First-principles data

Ba₂Hf₂Ta₁₃O₃₂ in R3̄, no spin by r²SCAN => average volume per atom 12.9 Å^3/atom
Cu₂CdGeTeSe₃ in Cm by r²SCAN => average volume per atom 24.4 Å^3/atom
CdAlSbSe in R3m by r2SCAN+rVV10 => average volume per atom 28.6 Å^3/atom
TiFeSi in Pnma by r²SCAN => average volume per atom 13.4 Å^3/atom; vs experimental value: TiFeSi (Ima2): volume 13.23 Å³/atom (diffraction)
Y2CuGe in Amm2 by r²SCAN => average volume per atom 22.6 Å^3/atom
Ca3Nb2O8 in C2/m by r²SCAN => average volume per atom 14.6 Å^3/atom
La36W5SbO72 in P-1 by GGA-PBEsol => average volume per atom 15.7 Å^3/atom
ZrTi₂Bi in Cmcm by r²SCAN => average volume per atom 20.9 Å^3/atom
BeAl₂SiN₄ in Pc by HSE => average volume per atom 9.3 Å^3/atom
AgHg₇As₁₆ in P1 by r2SCAN+rVV10 => average volume per atom 25.8 Å^3/atom
Bi₁₅Mg₃₂CrO₇₂ in P3 by r²SCAN => average volume per atom 11.4 Å^3/atom
LiGeTe₂ in P1̄ by r²SCAN => average volume per atom 29.3 Å^3/atom
Ti₆WRh₅ in Cmmm by r²SCAN => average volume per atom 14.8 Å^3/atom
ZrSeS₂ in P2₁/m by HSE06+D3 => average volume per atom 21.0 Å^3/atom
Ca2CdZn2Se5 in I-4m2 by r2SCAN+rVV10 => average volume per atom 28.1 Å^3/atom
U2Au3Ga in C2/c by r²SCAN => average volume per atom 20.8 Å^3/atom
Ba₂In₂O₅ in P2₁/c by r²SCAN => average volume per atom 22.8 Å^3/atom; vs experimental value: Ba2In2O5 (Ima2): volume 16.97 Å³/atom (diffraction)
RaRuO3 in Pm-3m by r²SCAN => average volume per atom 13.5 Å^3/atom
NaPd₂Ag in I4/mmm by r²SCAN => average volume per atom 16.4 Å^3/atom
LiBaNi(AsO₄)₂ in P1 by r2SCAN+U => average volume per atom 12.5 Å^3/atom
SmSb₃Se₆ in P2₁/m by r2SCAN+rVV10 => average volume per atom 26.8 Å^3/atom
V₆SiC₃ in P2₁/m by r²SCAN => average volume per atom 10.8 Å^3/atom
AlB2-type HfB2 in P6/mmm by r²SCAN => average volume per atom 9.9 Å^3/atom; vs experimental value: volume 9.90 Å³/atom (diffraction)
V₄Mo₃Al in P4/mmm by r²SCAN => average volume per atom 14.3 Å^3/atom